Within HSE, LiTlO<sub>2</sub> (No. 141) is found to have a calculated E<sub>g</sub> (direct) of 2.52 eV.
NaNbBr<sub>3</sub>Cl<sub>5</sub> (No. 1) was studied in HSE, where its calculated E<sub>g</sub> (direct) equals 2.37 eV.
Tl<sub>2</sub>SnSb<sub>2</sub>S<sub>6</sub> (No. 147) was studied in HSE, where its calculated E<sub>g</sub> (direct) equals 1.90 eV.
As measured, Na2SrSnS4 (R3c) has a band gap of 3.12 eV (powder, optical absorption edge). Within HSE, Na<sub>2</sub>SrSnS<sub>4</sub> (No. 121) is found to have a calculated E<sub>g</sub> (direct) of 3.64 eV.
Within r²SCAN, Ba3Si2O4Te3 (R3m) is found to have a calculated E<sub>g</sub> (direct) of 2.37 eV.
Within HSE, AuInO<sub>2</sub> (No. 166) is found to have a calculated E<sub>g</sub> (direct) of 2.43 eV.
AuScSe2 (R-3m) was studied in HSE, where its calculated E<sub>g</sub> (direct) equals 2.22 eV and its calculated E<sub>gap</sub> with SO coupling equals 1.33 eV.
Within r2SCAN+rVV10, CsSbO2 (Pma2) is found to have a calculated E<sub>g</sub> (direct) of 2.45 eV.
In the lab, Tl2SiS3 (P-1) shows a band gap of 2.6 eV. Tl<sub>2</sub>SiS<sub>3</sub> (No. 2) was studied in HSE, where its calculated E<sub>g</sub> (direct) equals 2.94 eV.
LiSbS<sub>2</sub> (No. 227) was studied in HSE, where its calculated E<sub>g</sub> (direct) equals 2.15 eV.
Pb<sub>2</sub>IBr<sub>2</sub>Cl (No. 31) was studied in HSE, where its calculated E<sub>g</sub> (direct) equals 3.71 eV.
Ba3NbAs3O (Pnma) was studied in HSE, where its calculated E<sub>g</sub> (direct) equals 1.65 eV.
Within HSE, Na2ThSb2 (P-3m1) is found to have a calculated E<sub>g</sub> (direct) of 1.61 eV.
In experiments on CaSnN2 (R-3m), the band gap is 2.3 eV (UV-vis diffuse reflectance). Within HSE, CaSnN2 (Pna21) is found to have a calculated E<sub>g</sub> (direct) of 2.47 eV.
Experiment gives AlAs (F-43m) a smallest direct gap of 3.02 eV (300 K). Within r²SCAN, aluminum arsenide is found to have a calculated E<sub>g</sub> (direct) of 2.60 eV.
Rb6OSe2 (P-3m1) was studied in HSE06+D3, where its calculated E<sub>g</sub> (direct) equals 2.87 eV, its mass density equals 4.16 g cm⁻³ and its decomposition energy ΔE<sub>d</sub> (compound minus competing phases) equals -20 meV per atom.
Within r²SCAN, actinium trihydride (No. 176) is found to have a calculated E<sub>g</sub> (direct) of 3.65 eV.
Within rev-vdW-DF2, MgSbI<sub>2</sub> (No. 164) is found to have a calculated E<sub>g</sub> (direct) of 1.50 eV.
Zr2HS3Br3 (Cm) was studied in HSE, where its calculated E<sub>g</sub> (direct) equals 2.56 eV.
Tl<sub>2</sub>Cu<sub>2</sub>ThTe<sub>4</sub> (No. 12) was studied in HSE, where its calculated E<sub>g</sub> (direct) equals 1.04 eV.
RaAsS<sub>3</sub> (No. 166) was studied in HSE, where its calculated E<sub>g</sub> (direct) equals 2.45 eV and its calculated E<sub>gap</sub> with SO coupling equals 2.25 eV.
PtGeP (P21/c) was studied in HSE, where its calculated E<sub>g</sub> (direct) equals 0.71 eV.
In experiments on LiGaO2 (Pna21), the band gap is 5.2 eV. Within r²SCAN, beta-lithium gallate is found to have a calculated E<sub>g</sub> (direct) of 3.97 eV.
Within HSE, LiAcTi<sub>2</sub>O<sub>6</sub> (No. 25) is found to have a calculated E<sub>g</sub> (direct) of 3.80 eV.